DFT results

compound	space group	case	measured	method	remark	theoretical band gap [eV]
orthorhombic NaOH	-	+1.5% equibiaxial strain in (001)	-	GW (G0W0 from PBE)	-	5.84
Al₄ZnMgO₈	F-43m	+3.6% equibiaxial strain in (001)	-	PBEsol	-	4.03
In₂GaSb₃	Cmcm	-	-	r2SCAN+D3(BJ)	-	0.00
VBrCl	Cm	-1% uniaxial strain along [100]	-	PBE+D3(BJ)	doubtful: the k-points may have missed a band edge, or a crossing of bands	1.24
SnCdO₃	R32	-	SnCdO3 (perovskite): band gap = 3.0 eV	HSE06@PBE	-	1.84
GaAu₂	I4/mmm	-	-	LDA	-	0.00
InCuBr₄	R-3m	-	-	r2SCAN	-	0.75
Ba2TiTaO6	P4/mmm	+2.4% biaxial strain in the (100) plane, other dimensions held	-	PBEsol	-	0.00
VTaCN	P4/mmm	-	-	r2SCAN	-	0.00
MgHgZn2Te4	P-4m2	-0.75% uniaxial strain along [100]	-	HSE06	-	1.43
zinc-blende GaP	F-43m	+2.4% biaxial strain in the (001) plane	unstrained GaP (sphalerite, F-43m): band gap = 2.24 eV (298 K)	GW (G0W0 from PBE)	-	1.79
WC₂	P6₃/mmc	-	-	PBEsol	-	0.00
Zn₆B₂C₃O₃	Pmm2	-	-	LAK	-	0.00
NbTaSe₅	Cmcm	-	-	PBE	-	0.00
zinc-blende CdSe	F-43m	-	band gap = 1.71 eV (zincblende)	HSE06@PBE	-	1.37
Ca3PH3	Pm-3m	on the lattice of Ca3PF3	-	r2SCAN	-	2.46
Cd₄Te₃Se	P-43m	-	-	HSE06@PBE	-	1.42
rutile WO₂	-	+2.4% equibiaxial strain in (001)	-	PBE	-	0.00
SnGeS4	-	sheet	-	HSE06+D3(BJ)	-	1.83
LiCsGe₂	Imm2	-	-	r2SCAN+D3(BJ)	-	0.35
BiTlCs₂Cl₆	Fm-3m	-	-	LDA	-	1.99
Ga₃InS₄	P3m1	-1% equibiaxial strain in (0001)	-	HSE06@PBE	-	2.25
B11 TiAg	P4/nmm	at 1.5 GPa	-	LDA	-	0.00
24R-SiC	-	+2.4% uniaxial deformation along [1-100], cell otherwise fixed	unstrained SiC (24-layer polytype, R3m): band gap = 2.73 eV (optical)	PBE	-	1.60
Ti₂CaPbO₆	R3m	-3% equibiaxial strain in (0001)	-	HSE06	-	3.42
BAlN₂	P-4m2	-	-	GW (G0W0 from PBE)	-	4.52
SnMgN₂	R3m	in the MgGeN₂ lattice	unstrained SnMgN2 (alloy, Fm-3m): band gap = 2.3 eV	PBE	-	0.17
MnGeS3	R3	-	-	PBE	not the ground state	0.00
Cr₃ZrN₄	Cmmm	-	-	PBEsol	not the ground state	0.00
ZnNaP	P4/nmm	+3% uniaxial deformation along [001], cell otherwise fixed	-	r2SCAN	-	1.37
LiInPI	R3m	-	-	HSE06@PBE	-	1.21
K2ZrO3	Pnma	+6.75% shear strain between [001] and [010]	-	GLLB-SC	-	7.60